Calculated properties

Ni$_{3}$PtCo$_{4}$ (C2/m) (-2.25% biaxial strain in the (100) plane) was studied in mBEEF, where its magnetic moment per atom equals 1.22 μB per atom.
Ca2CoNi3 (C2/m) was studied in GGA-PBEsol, where its magnetic moment per atom equals 0.00 μB per atom.
cubic MnKCl$_{3}$ (-2% biaxial strain in the (111) plane) was studied in GGA-PBEsol, where its magnetic moment per atom equals 0.00 μB per atom.
La2CrAlO6 (P4/mmm) (on the lattice of Ac2CrAlO6) was studied in r²SCAN+rVV10, where its magnetic moment per atom equals 0.30 μB per atom.
Within SCAN+rVV10, Ir$_{3}$CoRh$_{4}$Mn$_{4}$Si$_{4}$ (P-43m) is found to have a magnetic moment per atom of 1.25 μB per atom.
NiPbC$_{2}$O$_{6}$ (R-3m) (at 5 GPa) was studied in r²SCAN, where its magnetic moment per atom equals 0.20 μB per atom.
CuNiCo (P3m1) was studied in r²SCAN, where its magnetic moment per atom equals 0.84 μB per atom.
Within LDA, MnAuHf (I4mm) (remark: not the ground state) is found to have a magnetic moment per atom of 0.00 μB per atom.
Y2MnAl4Ge2 (I4/mmm, tetragonal) was studied in GGA-PBEsol, where its magnetic moment per atom equals 0.11 μB per atom.
Within LDA, orthorhombic CuSrO$_{2}$ (-1% uniaxial strain along [010]) is found to have a magnetic moment per atom of 0.00 μB per atom.
Within v2-sregTM, MnB$_{4}$ (Pnnm) (-1.5% uniaxial strain along [001]) is found to have a magnetic moment per atom of 0.12 μB per atom.
Within GGA-PBEsol, PdRuCo$_{2}$ (P2$_{1}$/m) is found to have a magnetic moment per atom of 0.84 μB per atom.
Within HSE06, Mn$_{2}$Hg$_{2}$STe$_{3}$ (Pmmm) is found to have a magnetic moment per atom of 1.23 μB per atom.
Within GGA-PBEsol, TmRbO$_{2}$ (R-3m) is found to have a magnetic moment per atom of 0.50 μB per atom.
Within HSE06, CoBiO3 (Pm-3m) is found to have a magnetic moment per atom of 0.00 μB per atom.
UPS (I4/mmm) was studied in HSE06, where its magnetic moment per atom equals 0.67 μB per atom. Measurements on UPS (P4/nmm) find a saturation moment per atom of 0.3433 μB (single crystal, 20 K, vibrating-sample magnetometry).